DFT results

Calculations on TiNbCo₂Cu [#40] with HSE06 (remark: doubtful: it includes the strain energy of another functional's geometry) yield an E_form of 0.1 eV per atom.
Calculations on silver metagermanate [#9] with r2SCAN yield an average first-shell bond length around the Ag site of 2.252 Å.
With r2SCAN+D3(BJ), we obtain for W₃S₂Se₂Te₂ [#156] (-1% equibiaxial strain in (0001)) a ΔE vs. the undeformed cell of 3.285 meV/atom and a direction-averaged in-plane stress σip (positive for tension) of -2.395 GPa.
With PET-OMat-S (machine-learned potential), we obtain for Rh4AuSn3 [P4/mmm] an E_form of -0.3 eV per atom.
With r2SCAN, we obtain for Sn2Si11C [Imm2] an a of 3.810 Å, a b-axis length of 3.857 Å, a c-axis length of 38.58 Å, a ρ_calc of 3.270 g/cm³ and an average nearest-neighbor distance of 2.322 Å.
Calculations on Au₆InSb [#139] with HISS yield a mean density of states in a window of roughly ±0.2 eV centred on EF of 0.224 states/eV per atom.
Calculations on Sn2Pb3Si3 [Amm2] with AM05 yield an E_form of 0.3 eV per atom.
Calculations on Zn₈S₅Se₂Te [#156] (+1.5% biaxial strain parallel to (0001), zero out-of-plane strain) with HSE06 yield an onset energy of strong light absorption (abs. coeff. 10/μm) of 3.805 eV, a reflectance R at λ = 589 nm of 18.86 %, a RI at 589 nm of 2.535, an absorption index k at 589 nm of 0.011, a RI at 193 nm of 2.992 and an absorption index k at 193 nm of 1.976.
Calculations on Zr2Re2STe7 [P3m1] with rVV10 yield a mean density of states in a window of roughly ±0.4 eV centred on EF of 0.655 states/eV per atom.
With r2SCAN+rVV10, we obtain for a 2D sheet of NbMoS₄ (ε_biax = +1% in plane) a mean density of states in a window of roughly ±0.2 eV centred on EF of 0.419 states/eV per atom.
Calculations on Cd₃Be₂Se₄Te [#44] with PBEsol yield a bulk modulus of 53 GPa.
Calculations on YC [Cmcm] with r2SCAN+SOC yield an E_form of -0.1 eV per atom.
With rev-vdW-DF2, we obtain for ordered MoS₀.₅Te₁.₅ [#6] an average volume per atom of 24 Å^3/atom.
Calculations on LaAu₂PdGa₂ [#164] with r2SCAN yield a mean density of states in a window of roughly ±0.2 eV centred on EF of 0.365 states/eV per atom.
Calculations on CsPbH [P21/m] (on the lattice of CsSnH) with PBEsol yield an average nearest-neighbor distance of 2.224 Å and an average first-shell bond length around the Pb site of 1.895 Å.
Calculations on orthorhombic copper cadmium germanium sulfide (+1% equibiaxial strain in (010)) with r2SCAN yield a ΔE vs. the undeformed cell of 1.459 meV/atom and a direction-averaged in-plane stress σip (positive for tension) of 1.267 GPa.
With mBJ, we obtain for MgTiSi₂O₇ [#5] a theoretical minimum direct band gap of 4.223 eV.
Calculations on Ti6CoPt [I4/mmm] (+2% biaxial strain in the (001) plane) with HSE06 yield an average volume per atom of 16 Å^3/atom.
With BLYP, we obtain for Ag₂ZnSiTe₄ [#121] (remark: doubtful: it includes the strain energy of another functional's geometry) an E_form of -0.1 eV per atom.
With r2SCAN, we obtain for Cu2ZnSnS4 [I-4] (at 8 GPa) an electron band mass of 0.15 m_e.
With PBEsol, we obtain for Hf₃SiO₈ [#121] an electron band mass of 1.38 m_e.
With LDA, we obtain for Ag₂ZnSnS₂Te₂ [#39] a mean density of states in a window of roughly ±0.4 eV centred on EF of 0.330 states/eV per atom.
Calculations on LaFe2Ga [P63/mmc] with LDA yield a net magnetization of 0.4 Bohr magnetons per atom.
Calculations on Ba₂SeH₂ [#139] (uniaxially strained by +0.8% along [100]) with PBEsol (remark: doubtful: two programs disagree under PBEsol) yield a hole conductivity effective mass (directional harmonic mean) of 1.623 m_e.
With GLLB-SC, we obtain for C₈H₁₂N₄ [#2] (+2.4% strain along the [001] axis, no transverse cell relaxation) a theoretical bandgap of 5.1 eV.
Calculations on Ni4Cu5Ru3 [P3m1] with HSE06 yield a net magnetization of 0.7 Bohr magnetons per atom.
With PBEsol, we obtain for potassium hexabromotitanate [#87] an average volume per atom of 30 Å^3/atom.
With HSE06, we obtain for PbHg₃S₃Te [#160] a theoretical bandgap of 0.5 eV.
With PBEsol, we obtain for Sc₂CoAl₄Ge₂ [#139] (-1.2% equibiaxial strain in (100)) a mean density of states in a window of roughly ±0.2 eV centred on EF of 0.268 states/eV per atom, a ΔE vs. the undeformed cell of 3.584 meV/atom and a direction-averaged in-plane stress σip (positive for tension) of -2.989 GPa.
With r2SCAN, we obtain for UCoAl₄ [#189] (uniaxially strained by +3% along [0001]) (remark: doubtful) an average volume per atom of 17 Å^3/atom. Experimentally, unstrained UCoAl4 (P-62m) has a volume of 16.61 Å³/atom (293 K, diffraction).
Calculations on TaFeB₂ [#62] (using the MoFeB₂ cell parameters) with r2SCAN yield an average nearest-neighbor distance of 1.959 Å and a mean distance d_avg of the 14 nearest atoms from the Ta site of 2.543 Å.
With r2SCAN, we obtain for K₂SrZn₂Se₃S [#1] (P1 ordered phase, 44% dissimilar pairs) an average volume per atom of 28 Å^3/atom.